Simulation summary

LaCuAuGa2 in I-4m2 by WC (remark: doubtful: it includes the strain energy of another functional's geometry) → formation energy from the elements -0.6 eV atom⁻¹
InKSb in C2/m by PET-OMAD-S (machine-learned potential) → formation energy from the elements -0.4 eV atom⁻¹
Zr2Cu2SiGeP2 in P-4m2, 1 + 1 superlattice by r²SCAN → formation energy from the elements -0.8 eV atom⁻¹
Au2Cs2TeSe in C2/m, 2/2 SL by HSE06 → formation energy from the elements -0.8 eV atom⁻¹
Pt2Pd2V in P4/n, 2/2 SL by MS-B86bl (remark: doubtful: it includes the strain energy of another functional's geometry) → formation energy from the elements -0.3 eV atom⁻¹
CrCu3 in Pm-3m by LDA (remark: not the ground state; doubtful: it includes the strain energy of another functional's geometry) → formation energy from the elements 0.4 eV atom⁻¹
Ni2ZrHfSi2Ge2 in Pmm2, 1/1 SL by r²SCAN → formation energy from the elements -0.6 eV atom⁻¹
Ta2YLaO8 in P2, 1/1 SL by BLYP (remark: doubtful: it includes the strain energy of another functional's geometry) → formation energy from the elements -3.5 eV atom⁻¹
InCu5 in P-62m by GGA-PBEsol → formation energy from the elements 0.0 eV atom⁻¹
D019 Ti3Sn in P63/mmc by SevenNet-0 (machine-learned potential) → formation energy from the elements -0.4 eV atom⁻¹
PtCuCr6 in Pm-3, 1/1 SL by OFR2 (remark: doubtful: it includes the strain energy of another functional's geometry) → formation energy from the elements 0.1 eV atom⁻¹
CuCoLaSi2 in P4/nmm by OFR2 (remark: doubtful: it includes the strain energy of another functional's geometry) → formation energy from the elements -0.6 eV atom⁻¹
AuAgTi6 in Pm-3, 1/1 SL by r²SCAN → formation energy from the elements -0.2 eV atom⁻¹
Ni2B in P63/mmc by GGA-PBEsol → formation energy from the elements -0.1 eV atom⁻¹; vs lab value: Ni2B (tetragonal, I4/mcm): formation enthalpy -63.8 kJ/mol (298 K)
ordered Ta0.5Nb0.5N in Pmma, 1/1 SL by WC (remark: doubtful: it includes the strain energy of another functional's geometry) → formation energy from the elements -1.3 eV atom⁻¹
Ta2Zr2SeSTe6 in P3m1, 1/1 SL by r2SCAN+D3(BJ) → formation energy from the elements -0.9 eV atom⁻¹
zircon-type VScO4 in I41/amd by HSE06 → formation energy from the elements -3.1 eV atom⁻¹
IrGe in P63/mmc by r²SCAN → formation energy from the elements -0.3 eV atom⁻¹; vs lab value: IrGe (Pnma): formation enthalpy -66.21 kJ/mol (direct synthesis calorimetry)
BiYO4 in C2/c by SevenNet-l3i5 (machine-learned potential) → formation energy from the elements -2.0 eV atom⁻¹
InAu2Zr3 in P4/mmm by GGA-PBEsol → formation energy from the elements -0.5 eV atom⁻¹
TiBrClI2 in Cmmm, 1 + 1 superlattice by r2SCAN+D3(BJ) → formation energy from the elements -1.4 eV atom⁻¹
Pt2FeW in P4/mmm by mBEEF → formation energy from the elements -0.4 eV atom⁻¹
Nb2Ti2C3 in C2/m by r²SCAN → formation energy from the elements -0.9 eV atom⁻¹
PtNbSi in Pnma by WC (remark: doubtful: it includes the strain energy of another functional's geometry) → formation energy from the elements -0.9 eV atom⁻¹